Compound	Symmetry	Case	Theory	Remark	Result	measured
In₆Se₅S	-	sheet, isotropic in-plane strain of +2.4%	GLLB-SC	-	theoretical bandgap energy 2.39 eV	-
ScInAlGaN4	Imma	+1.6% biaxial strain in the (010) plane, other dimensions held	r²SCAN	-	theoretical bandgap energy 2.28 eV	-
ZrPt2Se6	P-3m1	-	vdW-DF	-	N(E) within ~0.2 eV of EF 0.138 states/eV per atom	-
cubic CdZn₃O₄	P4̄3m	-	GGA-PBEsol	-	theoretical smallest direct gap 0.228 eV	CdZn3O4 (alloy, P63mc): band gap 2.46 eV (film, near-band-edge luminescence)
tetragonal CuAlSiSe₄	I4̄	biaxially strained by +3% in the (001) plane, cell otherwise fixed	GGA-PBE	-	total energy per atom referenced to zero strain 10.92 meV atom⁻¹; mean in-plane normal stress in the tension-positive convention 2.304 GPa	-
tetragonal CaTiO₃	P4mm	-	GGA-PBEsol	-	crystal density 3.868 g/cm³; average nearest-neighbor distance ⟨dNN⟩ 1.976 Å; lattice parameter a 3.817 Å; unit-cell parameter c 4.006 Å; mean bond length between the Ca site and its 12 nearest neighbours 2.771 Å	CaTiO3 (Pnma): density 4.1 g/cm³ (293 K)
rhombohedral Li₄AgF₅	R3̄m	ε_biax = +3% in the (0001) plane	GGA-PBE	-	mean atomic volume 10.0 Å^3/atom	-
kotoite-type Mg₃B₂O₆	-	ε_biax = -1.5% in the (010) plane	GGA-PBEsol	-	lattice parameter a 4.435 Å; lattice constant b 5.428 Å; unit-cell parameter c 8.299 Å; crystal density 3.167 g/cm³; average nearest-neighbor distance ⟨dNN⟩ 1.564 Å; minimum distance from B to its nearest neighbors 1.376 Å	Mg3B2O6 (Pnnm): a = 4.497, b = 5.398, c = 8.416 Å (diffraction, on the paper's own axes); unstrained Mg3B2O6 (kotoite, Pnnm): density 3.11 g/cm³
GaB2Al3P6	P31m	-	GGA-PBEsol	-	heat of formation -0.32 eV/atom	-
orthorhombic TiNbSiGe	Pmm2	ε_biax = -1% in the (001) plane	r²SCAN	-	N(E) within ~0.2 eV of EF 0.473 states/eV per atom; total energy per atom referenced to zero strain 3.718 meV atom⁻¹; mean in-plane normal stress in the tension-positive convention -3.785 GPa	-
rhombohedral Sc₂O₃	R3̄c	-	r²SCAN	-	crystal density 3.923 g/cm³; average nearest-neighbor distance ⟨dNN⟩ 2.065 Å; lattice parameter a 5.333 Å; unit-cell parameter c 14.22 Å; minimum nearest-neighbour distance for Sc 2.065 Å	Sc2O3 (Ia-3): density 3.86 g/cm³ (calculated theoretical (pore-free) density)
trigonal Se	P3₂21	ε_biax = -1% in the (0001) plane	r²SCAN+D3(BJ)	-	unit-cell parameter c 5.044 Å; crystal density 4.931 g/cm³; average nearest-neighbor distance ⟨dNN⟩ 2.387 Å; minimum distance from Se to its nearest neighbors 2.387 Å; maximum first-shell bond length around selenium 2.387 Å; perpendicular strain ε⊥ along the (0001) normal 0.458 %	unstrained Se (hexagonal (metallic), P3121): density 4.79 g/cm³; unstrained Se (trigonal (A8), P3121): a = 4.364, c = 4.959 Å
Co8Si3Ge	Pm	spins alternating (010) planes	GGA-PBEsol	-	mean atomic volume 10.4 Å^3/atom	-
tetragonal Sn₃C₂Ge	I4̄m2	uniaxially strained by -0.75% along [110]	GGA-PBEsol	-	mean atomic volume 19.7 Å^3/atom	-
gamma-In₂S₃	P3̄m1	ε_biax = +1% in the (0001) plane	PBE+D3(BJ)	without LO-TO splitting	highest Γ-point phonon frequency 284 cm⁻¹	unstrained In2S3 (beta, I41/amd): highest zone-centre phonon 368 cm⁻¹ (300 K, Raman)
rock-salt GeSe	Fm3̄m	-	GGA-PBEsol	-	lattice parameter a 5.555 Å; crystal density 5.874 g/cm³; average nearest-neighbor distance ⟨dNN⟩ 2.778 Å	a = 5.73 Å (high-temperature cubic B1); GeSe (Pnma): density 5.6 g/cm³